DFT results

Ba2Co5Ge4 (space group C2/m) was studied in GGA-PBEsol, where its volume equals 18.3 Å³/atom. Within GGA-PBEsol, TaTiRu2Ni2Pt2 (space group Cmmm) is found to have a volume of 13.6 Å³/atom. ZrPt8 (space group C2/m) was studied in MACE-MPA-0 (machine-learned potential), where its volume equals 16.1 Å³/atom. zinc blende gallium nitride (space group F-43m) was studied in HSE06, where its volume equals 11.3 Å³/atom. Experimentally, GaN (P63mc) has a volume of 11.52 Å³/atom (diffraction).